First-principles data

brannerite-type manganese(II) metavanadate, -1% isotropic strain within the (010) plane; GGA-PBEsol; net magnetic moment μ 0.55 μB/atom
CsTiSSe [Pmm2, #25]; r²SCAN (remark: doubtful: it includes the strain energy of another functional's geometry); formation energy -1.24 eV per atom
In2AlNAs2 [P3m1, #156]; PET-MAD-S 1.6 (machine-learned potential) (remark: without LO-TO splitting); ω_max(Γ) 691 1/cm
cadmium(II) chloride (CdCl2) [R-3m, #166]; MACE-MPA-0+D3(BJ) (machine-learned potential); cell volume per atom 24.7 A^3/atom [experiment: volume = 24.94 Å³/atom (diffraction)]
Sc2Ge2Se5 [P-3m1, #164]; LDA; formation energy -1.03 eV per atom
half-Heusler MgCuSb, -1.5% isotropic strain within the (001) plane; AM05; cell volume per atom 19.6 A^3/atom [experiment: unstrained MgCuSb (F-43m): volume = 19.55 Å³/atom (diffraction)]
Hf2Mo2C3 [R3m, #160], +1% isotropic strain within the (11-20) plane; PET-MAD-S 1.6 (machine-learned potential); total energy per atom referenced to zero strain 3.289 meV/atom; half-trace of the in-plane stress tensor (compression negative) 4.153 GPa
TiVSnS6, 2D sheet, -1% equibiaxial in-plane strain; GGA-PBEsol; D(E) averaged from about 0.2 eV below to about 0.2 eV above E_F 0.434 states/eV per atom; total energy per atom referenced to zero strain 1.800 meV/atom; mean normal membrane stress (tension positive) -0.869 N/m
CdZnO2 [Cm], +1.5% biaxial strain in the (001) plane, other dimensions held; GGA-PBE; half-trace of the in-plane stress tensor (compression negative) 3.125 GPa
CeFeIrP2 [I-4m2]; LDA (remark: doubtful); D(E) averaged from about 0.2 eV below to about 0.2 eV above E_F 1.011 states/eV per atom
ordered AlSe0.75S0.25 [P3m1, #156], fixed Ga4Se3S cell; PBE0@PBE; calculated minimum vertical band gap 3.450 eV
NiHI [P63/mmc, #194], fixed VHI cell; LDA; maximum local spin moment 0.000 μ_B
GaSc5N6 [Amm2, #38]; GGA-PBEsol; calculated minimum vertical band gap 1.506 eV
NbW2 [P-3m1, #164]; GGA-PBEsol; formation energy 0.39 eV per atom
ZrPCl [P3m1], +1.6% biaxial strain in the (0001) plane; PET-OMat-S+D3(BJ) (machine-learned potential); cell volume per atom 23.2 A^3/atom
NaCuTe [P4/nmm, #129]; r²SCAN (remark: without LO-TO splitting); ω_max(Γ) 166 1/cm
Pb6S3SeTe2 [C2/m, #12], ε_[100] = +1.6%, uniaxial; GGA-PBE; cell volume per atom 30.4 A^3/atom
SrLuFe4O7 [Cc]; PBE+U; cell volume per atom 13.7 A^3/atom
ordered PbS0.75Se0.25 [R-3m, #166], -3% isotropic strain within the (0001) plane; GGA-PBEsol; cell volume per atom 25.6 A^3/atom
cubic LaAlO3 [Pm-3m], -2.4% biaxial strain in the (111) plane; HSE06@PBE; calculated minimum vertical band gap 5.234 eV [experiment: unstrained LaAlO3 (R-3c): band gap = 5.6 eV (single crystal, optical measurement)]
α-quartz SiO2 [P3121], +0.75% biaxial strain in the (0001) plane; GGA-PBE; cell volume per atom 13.6 A^3/atom [experiment: unstrained SiO2 (P3221): volume = 12.57 Å³/atom (diffraction)]
Pb4S2SeTe [R3m, #160]; HSE; calculated minimum vertical band gap 0.829 eV
CsCl-type LiHg [Pm-3m, #221], ε_[110] = -1.5%, uniaxial; GGA-PBEsol; density 9.859 g/cc; mean nearest-neighbour distance 2.825 Å; minimum first-shell distance around Li 2.825 Å; distance from lithium to the furthest atom in its first coordination sphere 2.839 Å; average strain perpendicular to the loading direction 0.594 %
hafnium dioxide (HfO2) [Pbca, #61]; GGA-PBEsol; density 8.989 g/cc; mean nearest-neighbour distance 2.042 Å; unit-cell edge length a 5.510 Å; b lattice parameter 9.844 Å; unit cell dimension c 5.736 Å; avg. NN distance at the Hf site (6 neighbors) 2.083 Å [experiment: a = 5.06, b = 10.017, c = 5.228 Å (diffraction, on the paper's own axes); HfO2 (phase not stated): density = 10.01 g/cm³]
ordered Mg0.5Zn0.5F2 [P-421m, #113]; GGA-PBE; calculated minimum vertical band gap 4.998 eV
CaF2-type nickel disilicide, ε_[111] = -2%, uniaxial; GGA-PBE; unit-cell edge length a 5.428 Å; density 4.773 g/cc; mean nearest-neighbour distance 2.329 Å; minimum first-shell distance around Si 2.329 Å; distance from silicon to the furthest atom in its first coordination sphere 2.358 Å; average strain perpendicular to the loading direction 0.572 % [experiment: unstrained NiSi2 (Fm-3m): density = 4.83 g/cm³; unstrained NiSi2 (cubic Fm-3m): a = 5.406 Å (diffraction)]
HfSiC2 [R3m, #160], +1% isotropic strain within the (0001) plane; PET-MAD-S 1.6+D3(BJ) (machine-learned potential); cell volume per atom 13.1 A^3/atom
Ca3AsTaO7 [I4mm, #107]; r²SCAN (remark: doubtful: it includes the strain energy of another functional's geometry); formation energy -2.71 eV per atom
ordered Sn0.5Si0.5C [P3m1, #156], P3m1-ordered, unlike-pair fraction 12%; HSE; calculated energy band gap 1.61 eV
rutile NbO2 [P42/mnm]; GGA-PBEsol (remark: doubtful: it includes the strain energy of another functional's geometry); formation energy -2.60 eV per atom [experiment: formation enthalpy = -797 kJ/mol (rutile type)]
ordered Si0.5Ge0.5 [P63/mmc, #194]; LDA; cell volume per atom 17.4 A^3/atom
MoVC2 [Pmma, #51], +0.5% isotropic strain within the (010) plane; PET-MAD-S 1.6 (machine-learned potential); total energy per atom referenced to zero strain 1.032 meV/atom; half-trace of the in-plane stress tensor (compression negative) 3.289 GPa